Simulation summary

DFT (r2SCAN) gives Be4 Ni5 P1 [C2/m] an energy of formation of -0.44 eV per atom.
DFT (r2SCAN) gives RbAg5Se3 [P4/nbm] a volume of 22.9 Å³ per atom. When RbAg5Se3 (P4/nbm) is measured, the volume is 22.83 Å³/atom (diffraction).
DFT (r2SCAN) predicts that Ga1 Mn2 Ni1 Sn1 [P-6m2] has an energy of formation of -0.25 eV per atom.
r2SCAN+rVV10 gives O3 U1 [Cmmm] an energy of formation of -3.14 eV per atom. Measurements on O3 U1 (amorphous) find a formation enthalpy of -288.8 kcal/mol (298 K).
DFT-PBE predicts that I1 Na1 [P63/mmc] has a shear modulus of 3 GPa and a Young's modulus of 8 GPa. Measurements on I1 Na1 (Fm-3m) find a shear modulus of 8.59 GPa and a Young's modulus of 22 GPa.
derived from the RPA on formation and cohesion (on PBEsol's orbitals) gives double perovskite Ba2ScNbO6 a formation energy per O atom by the RPA of -5.61 eV.
DFT-PBEsol predicts that PbFCl-type PrOCl [P4/nmm] has an energy to lift an f electron into the empty bands, in the Hubbard-I limit of 5.6 eV.
DFT-PBE gives Zn2SiS4 [I-42m] an energy of formation of -0.74 eV per atom.